First-principles data

With LDA, we obtain for In2As2STe5 (R3m, No. 160) (on the lattice of Bi2As2STe5) a theoretical smallest direct gap of 0.391 eV.
Calculations on ScInN2 (R-3m) (at 15 GPa) with BLYP yield a theoretical band gap of 1.97 eV.
With HLE17, we obtain for ordered HfS1.5Se0.5 (Pm, No. 6) (-2.25% biaxial strain in the (100) plane, other dimensions held) a theoretical smallest direct gap of 1.018 eV.
With HSE06, we obtain for Ti4NbCu3 (P4/mmm, No. 123) (remark: doubtful) an energy of formation of -0.01 eV per atom.
Calculations on InP3Sb4 (Cm) (on the lattice of InB3Sb4) with HSE06 yield a density of states within about 0.2 eV of the Fermi level of 0.369 states/eV per atom.
Calculations on SnSi2P3 (P1, No. 1) with rVV10 (remark: doubtful: it relaxed to a cell whose proportions differ from the given one's by over 8%) yield a volume of 23.1 Å³ per atom.
Calculations on HfSSe (P3m1, No. 156) (+2% biaxial strain in the (0001) plane) with HSE06+D3(BJ) yield a volume of 23.2 Å³ per atom.
Calculations on CaBi2S2O2 (Cm) with PBEsol yield a mean electron mass of 0.50 electron masses.
Calculations on GeSn2Te2Se (C2) with HISS+SOC yield a theoretical smallest direct gap of 0.421 eV.
Calculations on Nb2W5 (R-3m) (+0.5% biaxial strain in the (0001) plane) with PET-MAD-S 1.6 (machine-learned potential) yield a volume of 16.6 Å³ per atom.
With HSE06, we obtain for ordered Zn0.5Hg0.5O (C2/c, No. 15) (-1.5% biaxial strain in the (001) plane) a theoretical band gap of 2.33 eV.
Calculations on Hf3TaN (Pm-3m, No. 221) with SevenNet-0 (machine-learned potential) yield a bulk modulus of 149 GPa.
Calculations on YHSe2 (P2_1/m, No. 11) with HSE06+D3 yield a volume of 24.8 Å³ per atom.
Calculations on Co2Si (Fm-3m, No. 225) (-2% biaxial strain in the (001) plane) with r2SCAN yield a net moment of 0.31 μB per atom.
Calculations on B2AsP (P-4m2) with PET-OMAD-S (machine-learned potential) (remark: without LO-TO splitting) yield a top optical phonon of 744 cm⁻¹.
Calculations on K5AgO2Po (P4/mmm, No. 123) with PBEsol yield a mean electron mass of 0.44 electron masses.
With HSE06, we obtain for CuPbF6 (R-3, No. 148) a largest spin moment on one atom of 0.876 μB.
With PBEsol, we obtain for YCo2SiAs (Fmm2, No. 42) a net moment of 0.15 μB per atom.
As measured, unstrained Ag (P63/mmc) has a = 2.886, c = 10 Å (diffraction). As measured, unstrained Ag (cubic, Fm-3m) has a density of 10.49 g/cm³. Calculations on 4H-Ag (+2% biaxial strain in the (0001) plane) with r2SCAN yield a lattice constant a of 2.968 Å, a lattice constant c of 9.301 Å, a density of 10.10 g/cm³, a mean distance to the nearest neighbour of 2.888 Å, a shortest distance from Ag to its first shell of neighbours of 2.888 Å and a longest distance from Ag to its first shell of neighbours of 2.968 Å.
Calculations on Ta2NbMo5 (C2/m, No. 12) with PBEsol yield a volume of 16.1 Å³ per atom.
Measurements on KTaO3 (Pm-3m) find a static permittivity of 243 (cubic perovskite, at 1 MHz). Calculations on KTaO3 (Pm-3m, No. 221) (started as P4mm) with PBEsol (remark: doubtful: two programs disagree under PBEsol) yield a static permittivity of 694.8.
Calculations on Cs6Au4BrCl (I4/mmm) with rev-vdW-DF2 yield a volume of 38.9 Å³ per atom.
Calculations on Sc2InAlN4 (Pm, No. 6) (+1.5% biaxial strain in the (010) plane, other dimensions held) with r2SCAN yield a theoretical smallest direct gap of 2.297 eV.
With HSE06, we obtain for ordered CdS0.6Te0.4 (Imm2, No. 44) a mean electron mass of 0.13 electron masses.
With HSE06+BSE, we obtain for IrPS (P2_13, No. 198) a refractive index at 589 nm with excitons of 3.934.
Calculations on YGa3 (Pm-3m, No. 221) with r2SCAN yield a density of states within about 0.2 eV of the Fermi level of 0.389 states/eV per atom, a mean Fermi velocity of 7.994 10⁵ m/s, a shear modulus (Hill average) of 41.96 GPa, a Young's modulus (Hill average) of 105.7 GPa, an elastic constant C11 of 131.6 GPa and an elastic constant C12 of 44.22 GPa.
With PET-MAD-S 1.6 (machine-learned potential), we obtain for Ti4C (Pm-3m) a highest zone-centre vibration of the computed cell of 593.8 cm⁻¹.
Calculations on YMgPd6 (P4/mmm, No. 123) with PBEsol yield a bulk modulus of 148 GPa.
With r2SCAN+D3(BJ)-ATM, we obtain for MgCdZnMoO6 (R3) an energy of formation of -2.02 eV per atom.
Calculations on Sc3Sb2Se (Immm, No. 71) (-3.6% uniaxial strain along [100], other dimensions held) with PBEsol yield a lowest optical phonon at the zone centre (negative if imaginary) of 53.49 cm⁻¹.
Calculations on Zr2MoAu (P4/mmm, No. 123) with HSE06 yield an energy of formation of -0.35 eV per atom.
With r2SCAN+rVV10, we obtain for Pb2AlNbO6 (Fm-3m, No. 225) (+1.2% shear strain between [001] and [110]) a theoretical band gap of 2.86 eV.